Computed values

| formula | space group | theory | remark | net magnetic moment μ [μ_B/atom] | lab value |
|---|---|---|---|---|---|
| CdMgO$_2$ | P3m1, No. 156 | r2SCAN | - | 0.0 | - |
| ZnLaCsTe$_3$ | Cmcm, No. 63 | HSE06+D3 | - | 0.0 | - |
| Zn3V2O8 | Cmce | r2SCAN | - | 0.0 | - |
| monoclinic V$_2$CoO$_6$ | - | r2SCAN+U+rVV10 | - | 0.0 | saturation moment per atom = 0.5 μB (powder, in a saturating field, 2 K, SQUID-VSM) |
| HoKSe$_2$ | R-3m, No. 166 | r2SCAN+rVV10 | 4f moments left out | 0.0 | - |
| In$_3$GeO$_6$ | R-3, No. 148 | r2SCAN | - | 0.0 | - |
| Sr24MgIr7O48 | P-1 | r2SCAN | the magnetic order is undecided | 0.0 | - |
| Fe5Pt3 | Cmmm | r2SCAN | - | 2.1 | - |
| Zn$_{15}$Ag$_2$Na$_2$ | R-3m, No. 166 | r2SCAN | - | 0.0 | - |
| CaSe$_2$C$_2$N$_2$ | C2/c, No. 15 | HSE06 | - | 0.0 | - |
| Hf$_4$SiC$_2$ | Cmcm, No. 63 | r2SCAN+rVV10 | - | 0.0 | - |
| Cu2O | Pn-3m | r2SCAN+rVV10 | - | 0.0 | - |
| tetragonal tungsten bronze Ta$_5$Ba$_3$O$_{15}$ | - | r2SCAN | - | 0.0 | - |
| EuOBr | P4/nmm, No. 129 | r2SCAN+rVV10 | the magnetic order is undecided | 2.0 | - |
| VTiO$_4$ | C222$_1$, No. 20 | r2SCAN+U | - | 0.2 | - |
| Mg2HgCdS4 | I-42m | r2SCAN | - | 0.0 | - |
| MgCa$_4$N | Cmcm, No. 63 | optB86b-vdW | - | 0.0 | - |
| Cd5Te4Se | Imm2 | r2SCAN+rVV10 | - | 0.0 | - |
| Bi$_3$AsS$_6$ | P2$_1$/m, No. 11 | r2SCAN+rVV10 | - | 0.0 | - |
| V$_2$NiO$_6$ | P-1, No. 2 | r2SCAN+rVV10 | - | 0.0 | - |
| Ni$_4$GdB | P6/mmm, No. 191 | r2SCAN | - | 1.2 | saturation moment per atom = 1.17 μB |
| Bi$_6$PbTe$_{10}$ | R-3m, No. 166 | r2SCAN+rVV10 | - | 0.0 | - |
| Zn7Ni8CrO16 | C2/m | HSE06 | - | 0.0 | - |
| BaNa$_{12}$ | I4/mmm, No. 139 | r2SCAN | - | 0.0 | - |
| low-temperature covellite (CuS) | - | r2SCAN | - | 0.0 | - |
| Au$_2$GeSe$_2$S | Cmc2$_1$, No. 36 | HSE06+D3 | - | 0.0 | - |
| Nb$_2$CeSr$_2$N$_6$ | I4/mmm, No. 139 | HSE06 | - | 0.0 | - |
| In$_2$Co$_3$ | R-3m, No. 166 | r2SCAN | the magnetic order is undecided | 0.9 | - |
| ZnTa$_4$B | P4/mcc, No. 124 | r2SCAN | - | 0.0 | - |
| Sb$_5$Se | Imm2, No. 44 | r2SCAN+rVV10 | - | 0.0 | - |
| AlCu$_3$Ti | Cmcm, No. 63 | r2SCAN | - | 0.0 | - |
| Al$_{18}$Ni$_9$Mn$_8$Ti | C2/m, No. 12 | r2SCAN | - | 0.6 | - |